DFT results

| Crystal | Symmetry | lab value | Theory | Remark | Result |
|---|---|---|---|---|---|
| AgCl₆Cs₂Sb double perovskite | Fm3̄m | - | HSEsol | - | theoretical minimum direct band gap 3.18 eV |
| cesium mercury iodide (Cs₂Hg₃I₈) | Cm | - | PBE+D3 | - | a 7.367 angstrom; b lattice parameter 21.931 angstrom; c 7.662 angstrom; lattice angle β 110.02 degrees |
| pretulite (O₄PSc) | - | - | r²SCAN+rVV10 | without LO-TO splitting | top zone-centre optical mode 1086 cm^-1 |
| BiP₂S₇Tl₂ | C2/c | - | PBEsol | - | heat of formation -0.39 eV/atom |
| sinoite (N₂OSi₂) | - | - | LDA | - | elastic stiffness c33 315 GPa; elastic stiffness c44 136 GPa; elastic stiffness c66 73.9 GPa |
| LuFe2O4 | R-3m | volume 12.34 Å³/atom (diffraction) | B3LYP | - | cell volume per atom 12.4 Å^3/atom |
| MnNb2O6 | Pbcn | a = 14.424, b = 5.761, c = 5.084 Å (diffraction, on the paper's own axes) | r²SCAN+rVV10 | - | a 14.349 angstrom; b lattice parameter 5.737 angstrom; c 5.057 angstrom |
| C15 Mo₂Zr | Fd3̄m | bulk modulus 200.4 GPa (C15 Laves, polycrystal, sample with 5% Mo, corrected for porosity, ultrasonic pulse-echo) | r2SCAN | - | K0 197 GPa |
| NiCO3 | R-3c | - | PBE+U | in its own antiferromagnetic order | magnetic moment 0.00 μB/atom |
| nickel oxide (NiO) | Fm3̄m | zone-centre TO phonon 400 cm⁻¹ (298 K, green NiO, infrared) | rev-vdW-DF2 | - | long-wavelength transverse optical (TO) phonon frequency 353 cm^-1 |
| scheelite GeO₄Zr | - | - | r²SCAN+D4 | - | theoretical band gap 4.63 eV |
| BaAl4Se7 | Pc | volume 25.32 Å³/atom (93 K, diffraction) | PBEsol | - | cell volume per atom 25.9 Å^3/atom |